Simulation summary

According to HISS, Hf2GaSb3 (P-4m2, no. 115) (at p = 4.5 GPa) has a lowest optical phonon frequency at Γ (imaginary shown as negative) of 85.63 cm-1.
At the rVV10 level, S (Cmme, no. 67) (at p = 1.5 GPa) shows a volume per atom of 22.7 A^3/atom. In experiments on S (Fddd) at ambient pressure, the volume is 25.76 Å³/atom (298 K, diffraction).
According to DFT-r2SCAN, Cs3PO2S2 (Imm2) has a volume per atom of 30.4 A^3/atom.
At the DFT-HSE06 level, In2NAs (P3m1) shows an electronic DOS in a window of about ±0.4 eV centered on the Fermi energy of 0.090 states/eV per atom.
At the r²SCAN0 level, B4N3P (Pm, no. 6) shows a calculated minimum direct band gap of 3.381 eV.
According to DFT (LDA), Cs2CaICl3 (Immm, no. 71) (remark: doubtful: it includes the strain energy of another functional's geometry) has a Cs2CaI4–Cs2CaCl4 mixing energy (I4/mmm endmembers as reference) of 67.83 meV/atom.
At the r²SCAN+rVV10+SOC level, Al4TeSeS2 (R3m, no. 160) (at p = 4 GPa) shows a calculated energy gap of 0.18 eV.
According to DFT-r2SCAN, BaGeF6 (Fm-3m, no. 225) (fixed BaSnF6 cell) has a static ε_r of 6.2.
According to SCAN+rVV10, TiPtSi (F-43m, no. 216) (at p = 8 GPa) has a volume per atom of 15.8 A^3/atom.
At the DFT-PBEsol level, MgLuNi2P2 (P-3m1, no. 164) shows a lowest optical phonon frequency at Γ (imaginary shown as negative) of 59.91 cm-1, a basal-plane resistivity due to electron-phonon scattering at 300 K of 13.42 μΩ·cm, a ρ_ph(300 K) along c of 106.4 μΩ·cm, an electron-phonon interaction constant lambda of 0.331 and a mean free path l_e of conduction electrons at 300 K of 8.730 nm.
According to DFT-HSE06, Ti3Pt (Pm-3n, no. 223) (-2% (111) biaxial strain) has a calculated energy gap of 0.00 eV. Experimentally, unstrained Ti3Pt (Pm-3n) has a band gap of 0 eV (a metal, no gap).
At the r²SCAN+D3(BJ)+SOC level, AgCNS (Pnnm, no. 58) (+0.75% (001) biaxial strain) shows a volume per atom of 19.3 A^3/atom. Experiment gives unstrained AgCNS (Pnnm) a volume of 20.16 Å³/atom (diffraction).
At the TM level, TiCrRu5Ir (Amm2, no. 38) (at p = 4 GPa) shows a volume per atom of 13.4 A^3/atom.
At the DFT (LDA) level, VPd2Au (P4/mmm, no. 123) shows a volume per atom of 14.4 A^3/atom.
According to DFT (LDA), InBr (Fm-3m, no. 225) has a volume per atom of 32.2 A^3/atom. Experiment gives InBr (Cmcm) a volume of 32.67 Å³/atom (diffraction).
At the PET-MAD-S 1.6 (machine-learned potential) level, Mg7Ga (Fm-3m, no. 225) shows a volume per atom of 21.7 A^3/atom.
At the DFT-PBEsol level, Al4GaSb4As (Imm2, no. 44) shows an effective mass of electrons of 0.09 m_e.
At the HSE12s level, SnGeSi (Imm2, no. 44) shows a calculated energy gap of 0.56 eV.
According to DFT-r2SCAN, MgZn5S4Se2 (P3m1, no. 156) (fixed CdZn5S4Se2 cell) has a mean nearest-neighbour distance of 2.373 Å and a mean distance d_avg of the 4 nearest atoms from the Mg site of 2.471 Å.
At the DFT-r2SCAN level, SrRuFeB2 (I-4m2, no. 119) shows a volume per atom of 15.7 A^3/atom.
According to DFT (LDA), SiGe4C (P3m1, no. 156) (uniaxial [1-100] strain of +0.75%) has a lowest optical phonon frequency at Γ (imaginary shown as negative) of 67.73 cm-1.
At the DFT-PBEsol level, CaTe (P63/mmc, no. 194) (at p = 1.5 GPa) shows a static ε_r of 12.0.
At the DFT-r2SCAN level, CdZn4SeTe4 (R3m, no. 160) (-2.4% (10-10) biaxial strain) shows a calculated energy gap of 0.77 eV.
According to PET-OMat-S (machine-learned potential), Mg4Rh3Ni (R-3m, no. 166) has a K_0 of 108 GPa.